DFT results

formula  space group  system  measured  functional  remark  result
ScBi2FeO6  R3, rhombohedral  -  -  PET-OMat-S (machine-learned potential)  not the ground state  G_H 48.31 GPa; VRH-averaged elastic modulus E 125.4 GPa; C11 206.2 GPa; C12 105.3 GPa; C13 50.55 GPa; C33 141.6 GPa
Li2NbSbO6  R3, rhombohedral  -  -  HSE06@PBE  -  calculated E_gap 4.93 eV
C15 NaPt2  -  -  a = 7.482 Å (diffraction)  PBE  -  lattice constant a 7.577 Å; calculated density 12.62 g cm⁻³; mean distance to the closest neighbouring atom 2.833 Å
ZrSi  Cmmm  -  ZrSi (FeB type, Pnma): formation enthalpy -37 kcal/mol (298 K)  PBEsol  -  formation energy -0.64 eV/atom
BaPbZr2O6  Pmm2, orthorhombic  biaxially strained by +3% in the (001) plane, cell otherwise fixed  -  PBE  -  E(ε) − E(0) 23.82 meV atom⁻¹; direction-averaged in-plane stress σ_ip (positive for tension) 8.160 GPa
BC8 carbon  -  -1.2% biaxial strain parallel to (110)  -  Tersoff (force field)  -  E(ε) − E(0) 5.071 meV atom⁻¹; direction-averaged in-plane stress σ_ip (positive for tension) -12.75 GPa
Sc2GaN3  P4/mmm  on the lattice of Sc2AlN3  -  PBEsol  -  C44 163.2 GPa; Voigt-Reuss-Hill Poisson ratio ν_VRH 0.224; longitudinal wave velocity of the polycrystalline aggregate 9.197 km s⁻¹; v_t (polycrystal) 5.484 km s⁻¹; θ_D^el 829.5 K
Ca2FeTaO6  P4/mmm, tetragonal  -  -  WC  doubtful: it includes the strain energy of another functional's geometry  formation energy -2.58 eV/atom
Zr2NS  R-3m, rhombohedral  -  -  PBEsol  -  calculated density 6.470 g cm⁻³; mean distance to the closest neighbouring atom 2.364 Å; lattice constant a 3.386 Å; lattice parameter c 17.72 Å; mean distance d_avg of the 6 nearest atoms from the S site 2.666 Å
ScCu2InO4  C2/m  -  -  PBEsol  without LO-TO splitting  highest optical phonon frequency at Γ 676 cm-1
CoPbH3  Cmcm  -1.2% biaxial strain in the (010) plane  -  LDA  -  mean atomic volume 10.2 Å³ per atom
rock-salt europium(II) sulfide  -  +0.8% strain applied along the [111] axis  -  PET-OMat-S (machine-learned potential)  -  E(ε) − E(0) 0.333 meV atom⁻¹; axial stress under uniaxial loading (tensile positive) 0.543 GPa
MnCoPt3Ni3  P4mm, tetragonal  -  -  r2SCAN  -  DOS within ~0.2 eV of E_F 0.602 states/eV per atom; spin polarisation in the vicinity of the Fermi level -41.63 %; largest single-site spin moment (m_max) 3.785 Bohr magnetons
Pb2SbNbO6  Pmm2, orthorhombic  -  -  PBEsol  -  effective mass of electrons 0.50 m₀
Na3YV2O8  P-3m1, trigonal  -  -  PBE+U  -  formation energy -2.64 eV/atom
ZrSi2O6  C222  at 4.5 GPa  -  r2SCAN  doubtful  directionally averaged hole effective mass (harmonic mean) 1.761 m₀